Calculated properties

Q: What does the study of adsorption in BEEF-vdW (on RPBE's structures) give for a (130)-oriented Nb3CP surface (space group No. 63)?
A: The standard deviation of the hydrogen adsorption energy over the BEEF-vdW ensemble is 0.07 eV.

Task: estimate the DFT (r2SCAN) result for La27Ir17Si (lanthanum iridium silicide) (space group No. 1).
Answer: E_form -0.73 eV per atom

Measurements on In3AlP4 (alloy, P63mc) find a band gap of 2.05 eV (nanostructure, 300 K, cathodoluminescence).
Q: What does hybrid DFT (HSE06) give for In3AlP4 (indium aluminum phosphide) (space group No. 215)?
A: The calculated E_g (direct) is 2.08 eV and the calculated E_gap with SO coupling is 2.05 eV.

Q: What does HSE06, as a correction to r2SCAN+rVV10 give for the (10-1) surface plane of Mg5CdO6 (magnesium cadmium oxide) (space group No. 12)?
A: The IP_HSE06 is 5.52 eV and the electron affinity χ of the lowest-energy surface calculated with HSE06 is 0.92 eV.